Calculated properties

TaRh2Al [I4/mmm, no. 139] was studied in PBEsol, where its bulk modulus equals 238 GPa.
Ru2PtAg [R3m, no. 160] was studied in r²SCAN, where its calculated band gap equals 0.00 eV.
Within vdW-DF2, the (11-20) surface of CoAuAgSn2 [P3m1, no. 156] (8.7 Å thick) is found to have a magnetic moment of 0.05 μB/atom.
Within HSE06, the (111) surface of Mg2Sc6N [Fm-3m, no. 225] (10.4 Å thick) (remark: doubtful: it includes the strain energy of another functional's geometry) is found to have a surface energy of 1.27 J/m2.
Within HSE06, the (100) surface of Fe2CoPt [I-4m2] (3.6 Å film) (remark: doubtful: it includes the strain energy of another functional's geometry) is found to have a surface energy of 1.92 J/m2.
Ta_Sc (site 1 of 2) in Sc6SnSe5 [C2/m, no. 12] (on 1 of 24 sublattice sites) was studied in optPBE-vdW (remark: doubtful: it includes the strain energy of another functional's geometry), where its substitution energy equals 3.60 eV.
Experiment gives Cu0.6Au0.4 (alloy) a mean surface energy of 0.93 J/m² (1123 K). Within EAM (force field), the (0001) surface of Au2Cu3 [R-3m, no. 166] (3.6 Å thick) is found to have a surface energy of 1.42 J/m2.
Within HISS, the (110) surface of ordered Sr0.75Ca0.25S [P4/mmm, no. 123] (11.8 Å thick) is found to have a calculated smallest direct gap of 3.983 eV.
The (101) surface of NiAuIn4 [P4/mmm, no. 123] (3.7 Å thick) was studied in HSE12 (remark: doubtful: it includes the strain energy of another functional's geometry), where its surface energy equals 0.74 J/m2.
A neutral O interstitial in MgTe [Imm2] (under +0.5% of biaxial strain in the (110) plane, 32-atom cell, Mg-rich) was studied in LAK (remark: doubtful: it includes the strain energy of another functional's geometry), where its formation energy equals -0.43 eV.
Within HSE06, the (110) surface of La2Ni2Au [Cmmm, no. 65] (11.3 Å thick) is found to have a density of states within about 0.2 eV of the Fermi level of 0.651 states/eV per atom.
Within SCAN+rVV10, N_O (site 3 of 3) in KBa3Nb4O12 [P4/mmm, no. 123] (on 1 of 24 sublattice sites) is found to have a density of states within about 0.4 eV of the Fermi level of 0.209 states/eV per atom.
Within r²SCAN, V_Mg× (site 1 of 2) in Mg7TiH16 [Fm-3m, no. 225] (cell size N_atoms = 24) is found to have a density of states within about 0.4 eV of the Fermi level of 0.178 states/eV per atom, a net spin moment of the cell of 0.675 μB and a largest spin moment on one atom of 0.328 μB.
The (100) surface of LaAgO [P4/nmm] (6.0 Å film) was studied in HSE06, where its calculated band gap equals 0.27 eV.
Ti3Mo2Ni [P4/mmm, no. 123] was studied in SevenNet-0 (machine-learned potential), where its bulk modulus equals 179 GPa.
In_Sb (3-fold site) in Sb2AsS2 [C2/m, no. 12] (on 1 of 12 sublattice sites) was studied in rVV10, where its substitution energy equals 0.28 eV.
The (010) surface of Al5NAs4 [Cm, no. 8] (5.8 Å thick) was studied in vdW-DF3-opt2, where its ionization potential equals 5.45 eV.
Within HSE06, Mg3Zn5S8 [P3m1] is found to have a calculated widest gap near the Fermi level of 3.519 eV and a calculated gap between filled and empty levels of 3.519 eV.
A (100) film of CsAgBr2 (~10 Å thick, outermost Ag replaced by Li) was studied in HSEsol, where its calculated smallest direct gap equals 4.447 eV.
Measurements on undoped BaHfN2 (P4/nmm) find a band gap of 2.17 eV (polycrystal, optical absorption edge). Within r2SCAN50, Si_N (6-fold site) in BaHfN2 [P4/nmm, no. 129] (on 1 of 16 sublattice sites) is found to have a calculated widest gap near the Fermi level of 1.205 eV, a calculated gap between filled and empty levels of 0.000 eV, a net spin moment of the cell of 1 μB and a largest spin moment on one atom of 0.411 μB.
Within Hartree-Fock, F_i× in Ga5AlAsSb5 [Pm, no. 6] (cell size N_atoms = 24) (remark: doubtful) is found to have a net spin moment of the cell of 1 μB and a largest spin moment on one atom of 0.278 μB.
Within HSE06, the (110) surface of Hf2MnRh [Fm-3m, no. 225] (4.5 Å thick) (remark: doubtful) is found to have a work function of 4.11 eV.
The (11-20) surface of AuIn2Sn2Sb [R-3m, no. 166] (8.1 Å thick) was studied in r²SCAN, where its density of states within about 0.2 eV of the Fermi level equals 0.530 states/eV per atom.
In experiments on bulk PbSe0.5Te0.5 (alloy, Fm-3m), the band gap is 0.3 eV (300 K, optical gap). Within HSE12, the (110) surface of ordered PbSe0.5Te0.5 [P4/nmm, no. 129] (9.4 Å thick) is found to have a calculated smallest direct gap of 1.304 eV.